Simulation summary

Compound; Symmetry; Theory; Remark; Result; expt.
MgCo2MnO6; No. 146; r2SCAN+U; -; "maximum on-site magnetic moment 2.64 Bohr magnetons; spontaneous magnetization 0.00 T; lowest energy among non-FM spin configurations, referenced to FM -8.5 meV per magnetic atom"; -
RbMnZrF7; Cmcm; r2SCAN+U+rVV10; the magnetic order is undecided; "maximum on-site magnetic moment 4.28 Bohr magnetons; spontaneous magnetization 0.00 T; lowest energy among non-FM spin configurations, referenced to FM 0.0 meV per magnetic atom"; -
CaScRuH6; F-43m; DFT-r2SCAN; -; "maximum on-site magnetic moment 0.28 Bohr magnetons; spontaneous magnetization 0.08 T; absolute spin polarisation at the Fermi level 36 %; lowest energy among non-FM spin configurations, referenced to FM 4 meV per magnetic atom"; -
Co6NiCuB4; No. 6; DFT-r2SCAN; -; "maximum on-site magnetic moment 1.50 Bohr magnetons; spontaneous magnetization 0.00 T; absolute spin polarisation at the Fermi level 0.00 %; lowest energy among non-FM spin configurations, referenced to FM -11 meV per magnetic atom"; -
MgNb3O8; No. 1; DFT-r2SCAN; the magnetic order is undecided; "maximum on-site magnetic moment 0.32 Bohr magnetons; spontaneous magnetization 0.09 T; lowest energy among non-FM spin configurations, referenced to FM 12 meV per magnetic atom"; -
BaV2Si4O12; No. 12; r2SCAN+U; the magnetic order is undecided; "maximum on-site magnetic moment 1.51 Bohr magnetons; spontaneous magnetization 0.00 T; lowest energy among non-FM spin configurations, referenced to FM 0.0 meV per magnetic atom"; -
Fe4Ge; No. 87; DFT-r2SCAN; -; "maximum on-site magnetic moment 2.71 Bohr magnetons; spontaneous magnetization 1.98 T; absolute spin polarisation at the Fermi level 35 %; lowest energy among non-FM spin configurations, referenced to FM 73 meV per magnetic atom"; -
ZrWCo; No. 74; DFT-r2SCAN; -; "maximum on-site magnetic moment 1.38 Bohr magnetons; spontaneous magnetization 0.00 T; absolute spin polarisation at the Fermi level 0.00 %; lowest energy among non-FM spin configurations, referenced to FM -23 meV per magnetic atom"; -
MnCoB2; No. 26; DFT-r2SCAN; -; "maximum on-site magnetic moment 2.19 Bohr magnetons; spontaneous magnetization 0.84 T; absolute spin polarisation at the Fermi level 49 %; lowest energy among non-FM spin configurations, referenced to FM 48 meV per magnetic atom"; Co0.5Mn0.5B (alloy, Pnma): saturation moment per atom = 0.4245 μB (VSM)
BaLa2MnTeS4; No. 140; DFT-r2SCAN; -; "maximum on-site magnetic moment 4.06 Bohr magnetons; spontaneous magnetization 0.00 T; lowest energy among non-FM spin configurations, referenced to FM -21 meV per magnetic atom"; -
NiSnGe2O7; No. 1; r2SCAN+U; the magnetic order is undecided; "maximum on-site magnetic moment 1.72 Bohr magnetons; spontaneous magnetization 0.00 T; lowest energy among non-FM spin configurations, referenced to FM 0.0 meV per magnetic atom"; -
CaMnSiS4; No. 4; DFT-r2SCAN; -; "maximum on-site magnetic moment 4.30 Bohr magnetons; spontaneous magnetization 0.00 T; lowest energy among non-FM spin configurations, referenced to FM -23.5 meV per magnetic atom"; -